formula, symmetry, case, measured, functional, calculated band gap [eV]
ZnSnO₂, "P4mm, no. 99", -, -, SCAN, 1.70
CoPd, P-6m2, +2.4% uniaxial strain along [11-20], "unstrained Pd0.5Co0.5 (alloy): band gap 0 eV (metallic, no gap)", LDA, 0.00
Ba₂ZrTiO₆, "Fm3̄m, no. 225", -, "Ba2ZrTiO6 (alloy, Pm-3m): band gap 3.3 eV (diffuse reflectance)", GW (G₀W₀@PBE), 3.92
WTe2, Pmn21, -1.2% biaxial strain in the (001) plane, "WTe2 (1T' monolayer, Pmn21): band gap 0.06 eV (monolayer, film, doped, ARPES)", LDA, 0.00
ilmenite-type manganese metagermanate, -, uniaxial strain ∥ [0001]: -1.2%, -, HSE06, 3.49
PbHg2ZnTe4, Pmm2, "+1% biaxial strain in the (001) plane, other dimensions held", -, HSE06, 0.69
InGaO₃, "R3c, no. 161", -, "InGaO3 (β-Ga2O3 type, C2/m): band gap 3.3 eV (approximate)", HSE06, 3.08
yttrium orthoferrite (YFeO₃), "Pm3̄m, no. 221", -, YFeO3 (Pnma): band gap 2.6 eV (n-type electrode), PBEsol+U, 0.00